Simulation summary

[r²SCAN] orthorhombic F2 Se3 Sn1 Sr2 [Pnma, No. 62]: electron density of states mass = 0.66 m_e, effective density of conduction states at 300 K = 1.3e+19 per cm³, distance to the next conduction band = 0.01 eV, hole mass = 2.0 m_e, hole density of states mass = 4.2 m_e, effective density of valence states at 300 K = 2.2e+20 per cm³
[r2SCAN+rVV10] orthorhombic Br2 Cl1 F1 K4 [Imma, No. 74]: calculated least direct gap = 4.74 eV
[r²SCAN] Y2RhPtIn4 [Amm2]: absorption of a small sphere in water (400 to 700 nm) = 16 μm²/μm³, absorption of a small sphere in water (700 to 1350 nm) = 6.0 μm²/μm³
[r²SCAN] tetragonal Ge2 La1 Rh2 [I4/mmm, No. 139]: formation energy = -1.0 eV per atom
[r²SCAN] tetragonal B2 C1 La1 Pd2 [I4/mmm, No. 139]: colour CIELAB (L*) = 69, colour CIELAB (a*) = -3, colour CIELAB (b*) = 0.00, colour CIELAB (C*) = 3
[r²SCAN] tetragonal Al1 Ba1 Sr1 [I4mm, No. 107]: colour CIELAB (L*) = 78, colour CIELAB (a*) = 0.00, colour CIELAB (b*) = 10, colour CIELAB (C*) = 10
[r²SCAN] monoclinic K2 O3 Th1 [C2/m, No. 12]: electron mass (along b) = 0.54 m_e, electron mass (across that direction) = 0.51 m_e
[r²SCAN] orthorhombic Pt1 Ru1 [Pmmn, No. 59]: states at Fermi level with spin-orbit coupling = 0.94 per eV per atom, cohesive energy with spin-orbit coupling = 5.62 eV/atom
[r²SCAN] monoclinic Ba1 Ge2 Ni2 [C2/m, No. 12]: field gradient Vzz (Ba) = -12.7 ×10²¹ V/m², field gradient's asymmetry (Ba) = 0.70, quadrupole coupling size (Ba) = 72.5 MHz, highest NQR line (Ba) = 39.1 MHz, field gradient Vzz (Ni) = 3.00 ×10²¹ V/m², field gradient's asymmetry (Ni) = 0.27
[HSE] monoclinic TiP2O7 (titanium pyrophosphate) [P2_1/c, No. 14]: calculated least direct gap = 4.66 eV, calculated band gap with spin-orbit coupling = 4.62 eV
[r²SCAN] orthorhombic Al6 Cu5 Y3 [Pmmn, No. 59]: states at the Fermi level per eV per atom of its element (Y 4d) = 0.70, states at the Fermi level per eV per atom of its element (Cu 3d) = 0.099, states at the Fermi level per eV per atom of its element (Al 3p) = 0.28
[r2SCAN+U+rVV10 shifted to the HSE06 gap] triclinic Co2 Mn1 O6 [P-1, No. 2]: refractive index at 589 nm (at 35° from b) = 2.48, refractive index at 589 nm (at 46° from c) = 3.31, refractive index at 589 nm (at 26° from a) = 3.33
[r2SCAN+rVV10] monoclinic Er1 P2 Se6 Tl1 [P2_1, No. 4]: mean Bader charge (Tl) = 0.60 e, mean Bader charge (Er) = 1.90 e, mean Bader charge (P) = 0.42 e, mean Bader charge (Se) = -0.56 e
[r2SCAN+rVV10] SiBr2Cl2 [C2/c]: electron mass (at 6° from [101]) = 0.55 m_e, electron mass (along b) = 1.0 m_e, electron mass (at 2° from [10−1]) = 1.2 m_e
[r2SCAN+rVV10] rhombohedral C60 polymer (carbon): shear modulus = 40.7 GPa, Young's modulus = 98.2 GPa, Poisson ratio = 0.21, density = 2.02 g/cm³, hydrostatic bulk modulus = 38.2 GPa, universal anisotropy index = 15 [experiment: C (Fd-3m): Young's modulus 1140 GPa (single crystal, GHz ultrasonic interferometry); C (diamond, Fd-3m): shear modulus 534.3 GPa (Brillouin scattering), Poisson's ratio 0.07 (298 K), bulk modulus 443 GPa (298 K); C (hexagonal diamond, P63/mmc): density 3.51 g/cm³ (theoretical density)]
[r2SCAN+rVV10] monoclinic C11H13NO [P2_1, No. 4]: mean Bader charge (C) = 0.11 e, mean Bader charge (H) = 0.11 e, mean Bader charge (O) = -1.27 e, mean Bader charge (N) = -1.35 e
[HSE] monoclinic Br5 In1 Mn1 Pb1 [C2/c, No. 15]: calculated band gap = 3.7 eV
[r2SCAN+U] triclinic Fe9 O24 Ti7 [P1, No. 1]: shear modulus = 69.2 GPa, Young's modulus = 185 GPa, Poisson ratio = 0.33, density = 4.81 g/cm³, hydrostatic bulk modulus = 182 GPa, universal anisotropy index = 0.23
[r2SCAN shifted to the HSE06 gap] Tl2GeTe3O12 [R-3m]: onset of direct absorption at 1 per μm = 3.77 eV, calculated onset above band gap = 1.08 eV, onset of direct absorption at 10 per μm = 4.44 eV, direct absorption at 589 nm = 0.00 per μm, efficiency of an ideal solar cell 0.5 μm thick by direct absorption = 0.4 %
[r2SCAN+rVV10] orthorhombic SnO (tin monoxide) [Pca2_1, No. 29]: formation energy = -1.4 eV per atom [experiment: SnO (P4/nmm): formation enthalpy -280.7 kJ/mol, or -1.455 eV/atom (298 K)]
[r2SCAN+rVV10] monoclinic Bi1 Sr3 Zn1 [C2/m, No. 12] (remark: metallic, and in good metals electrons carry most of the heat): bulk over shear modulus = 2.07, longitudinal sound speed = 2.90 km/s, transverse sound speed = 1.57 km/s, mean sound speed = 1.76 km/s, Debye temperature = 156 K, minimum lattice thermal conductivity = 0.30 W/(m K)
[r2SCAN+U shifted to the HSE06 gap] Fe2AlO4 [I-4m2]: refractive index at 589 nm (across c) = 1.51, refractive index at 589 nm (along c) = 2.11
[HSE] trigonal In1 Se3 Y1 [P3m1, No. 156]: calculated least direct gap = 1.45 eV, calculated band gap with spin-orbit coupling = 1.30 eV, calculated least direct gap with spin-orbit coupling = 1.30 eV
[r²SCAN] Ca6Mg5Ag [Cmmm]: interband ε2 (3 eV) = 4.9, interband ε2 (5 eV) = 2.0